DFT results

According to DFT (PBEsol), Co2ZrSi2 (cobalt zirconium silicide) in I4/mmm, No. 139 has a mean atomic volume of 13.2 Å^3/atom.
At the PET-MAD-S 1.6 (machine-learned potential) level, Nb5MoC3As3 in P3m1, No. 156 shows a mean atomic volume of 14.1 Å^3/atom.
According to rVV10, GaB3N2Sb2 in Pmm2, No. 25 has a near-Fermi-level density of states (DOS, window half-width ≈ 0.2 eV) of 0.107 states/eV per atom.
At the DFT (PBE) level, ordered In0.6Ga0.4N in R3m, No. 160 shows a formation energy of -0.03 eV per atom.
At the DFT (PBE) level, Nb4Pt3P8 in P-4m2 shows a near-Fermi-level density of states (DOS, window half-width ≈ 0.4 eV) of 0.463 states/eV per atom.
According to MACE-MPA-0 (machine-learned potential), Ba3SnHf2O9 in P4/mmm has an elastic constant C44 of 87.43 GPa.
According to MACE-MPA-0 (machine-learned potential), MnFeCoNi intermetallic in P2/m, No. 10 (-2.25% biaxial strain in the (001) plane) has a mean atomic volume of 10.8 Å^3/atom.
According to DFT (PBEsol), ordered Ta0.25Nb0.75N in R-3m, No. 166 (at 3 GPa) has a unit-cell edge length a of 3.081 Å, a c-axis lattice parameter of 30.39 Å, a ρ of 10.28 g cm⁻³, a mean nearest-neighbour distance of 2.175 Å, a shortest Ta–neighbor distance in the first coordination shell of 2.163 Å and a longest Ta bond length in the first coordination shell of 2.163 Å.
According to rev-vdW-DF2, ordered SnS1.5Se0.5 in P3m1, No. 156 has a formation energy of -0.46 eV per atom.
According to PBE+U, Rb4Mn3CuF12 in Amm2 has a net spin moment of 0.20 μB/atom.
At the DFT (r2SCAN) level, MgIn2HfO6 in P-3m1 shows a conduction-band effective mass of 0.33 m0.
According to DFT (PBE), a two-dimensional structure of TiSn3S7Se has an average in-plane Young's modulus Y2D of 57.33 N/m.
In the lab, YCd3 (Fm-3m) at ambient pressure shows a volume of 25.45 Å³/atom (diffraction). According to DFT (r2SCAN), YCd3 intermetallic in Fm-3m, No. 225 (at 3 GPa) has a mean atomic volume of 21.8 Å^3/atom.
At the PET-OMat-S (machine-learned potential) level, Zn4TeSe3 in P-43m shows a mean atomic volume of 25.1 Å^3/atom.
According to DFT (PBE), TiAl3 intermetallic in I4/mmm, No. 139 (on the lattice of ZrAl3) has a mean nearest-neighbour distance of 2.838 Å and a ⟨d⟩ from the Ti site to its 12 NNs of 2.917 Å.
According to DFT (PBEsol), brownmillerite Sr2In2O5 (+1.6% uniaxial strain along [100]) has an E(ε) − E(0) of 1.131 meV atom⁻¹ and an axial stress under uniaxial loading (tensile positive) of 1.631 GPa.
At the MACE-MPA-0 (machine-learned potential) level, ordered Cd0.25Zn0.75O in Cm, No. 8 (remark: without LO-TO splitting) shows a top zone-centre optical mode of 507 cm-1.
As measured, Ni (Fm-3m) has an ordered moment of 0.6 μB (fcc, for Ni, 0 K, neutron diffraction). At the DFT (r2SCAN) level, Ni in Fm-3m shows a near-Fermi-level density of states (DOS, window half-width ≈ 0.2 eV) of 1.220 states/eV per atom, a mean Fermi velocity ⟨vF⟩ of 3.585 10⁵ m/s, a DOS spin polarization near EF of -76.80 % and a highest spin moment of any atom of 0.820 μ_B.
According to DFT (r2SCAN), Cu2CdSnO4 (copper cadmium tin oxide) in P-3m1, No. 164 has a mean atomic volume of 14.4 Å^3/atom.
According to r2SCAN+rVV10, Mn5FeGe2 (manganese iron germanide) in Amm2, No. 38 (remark: doubtful: it includes the strain energy of another functional's geometry) has a formation energy of -0.09 eV per atom.
At the PET-OMat-S (machine-learned potential) level, CeNiAs (cerium nickel arsenide) in P63/mmc, No. 194 shows a mean atomic volume of 19.2 Å^3/atom.
Experimentally, NiAl (Pm-3m) at ambient pressure has a volume of 11.96 Å³/atom (diffraction). At the MEAM (force field) level, B2 NiAl in Pm-3m, No. 221 (at 1.5 GPa) shows a mean atomic volume of 11.8 Å^3/atom.
According to PET-OMat-S (machine-learned potential), CeRu2Si2 (cerium ruthenium silicide) in I4/mmm, No. 139 (remark: without LO-TO splitting) has a top zone-centre optical mode of 382 cm-1.
In experiments on unstrained SrTaNO2 (perovskite, I4/mcm), the optical gap is 2.1 eV (powder, from absorption onset wavelength, diffuse reflectance). According to DFT (PBEsol), perovskite SrTaNO2 in I4/mcm, No. 140 (+2.4% biaxial strain in the (001) plane, other dimensions held) has a computed band gap of 0.59 eV.
According to DFT (PBEsol), IrNiGeSi in Pmc21, No. 26 (+3.6% uniaxial strain along [001], other dimensions held) has a near-Fermi-level density of states (DOS, window half-width ≈ 0.2 eV) of 0.355 states/eV per atom and an axial stress under uniaxial loading (tensile positive) of 11.13 GPa.
According to DFT (PBE), FeRhPdAl intermetallic in Pmmm, No. 47 (remark: not the ground state) has a net spin moment of 0.84 μB/atom.
According to DFT (PBEsol), a two-dimensional structure of In3AlGa2Se6 (indium aluminum gallium selenide) (+2.4% biaxial strain in its plane) has a computed min. direct gap of 1.436 eV.
According to r2SCAN+rVV10, PbZnSeTe in P3m1, No. 156 has a formation energy of -0.45 eV per atom.
At the RPBE level, a sheet of TiSe2 (remark: without LO-TO splitting) shows a top zone-centre optical mode of 290 cm-1.
According to GFN1-xTB (tight binding), ordered Si0.5Ge0.5 in Pnma, No. 62 (+1% uniaxial strain along [010]) has a mean atomic volume of 23.2 Å^3/atom.
According to DFT (PBE), ordered Hf0.75Zr0.25Se2 in Amm2, No. 38 has a computed band gap of 0.18 eV.
According to PET-OMat-S (machine-learned potential), Ni2HgSi (nickel mercury silicide) in P4/mmm, No. 123 (at 4 GPa) has a mean atomic volume of 13.1 Å^3/atom.